When In2CO (#166) is calculated with GGA-PBEsol, the formation energy per atom is -0.04 eV atom⁻¹. When Cs3K3TeS2Se3 (#146) is calculated with HSE, the calculated energy gap is 1.92 eV. We ran rev-vdW-DF2+U on Lu2WO6 (#121) and found that its volume per atom is 13.7 Å^3/atom. In the lab, Lu2WO6 (P2/c) shows a volume of 11.96 Å³/atom (300 K, diffraction). We ran GFN1-xTB (tight binding) on Ga4PAs2Sb (#115) and found that its G_H is 26.96 GPa, its E_Hill is 70.33 GPa, its c11 is 98.42 GPa, its c12 is 34.25 GPa, its c13 is 46.36 GPa and its c33 is 87.88 GPa. When NaAg3ZrSe4 (#215) is calculated with MACE-MPA-0+D3(BJ) (machine-learned potential) (remark: without LO-TO splitting), the highest-frequency Γ mode without LO–TO splitting is 256 cm-1. We ran r²SCAN on Cr3N2 (R-3m) (remark: doubtful; without LO-TO splitting) and found that its highest-frequency Γ mode without LO–TO splitting is 631 cm-1. We ran r²SCAN on AgAsO3 (#12) and found that its a-axis lattice constant is 5.005 Å, its lattice constant b is 8.451 Å, its lattice parameter c is 6.237 Å, its mass per unit volume is 6.282 g/cm3, its mean nearest-neighbour (NN) spacing is 1.936 Å and its cell angle beta (conventional cell) is 112.3 deg. When Sc4Au3In (R-3m) (at 4.5 GPa) is calculated with PET-OMat-S (machine-learned potential) (remark: without LO-TO splitting), the highest-frequency Γ mode without LO–TO splitting is 224 cm-1.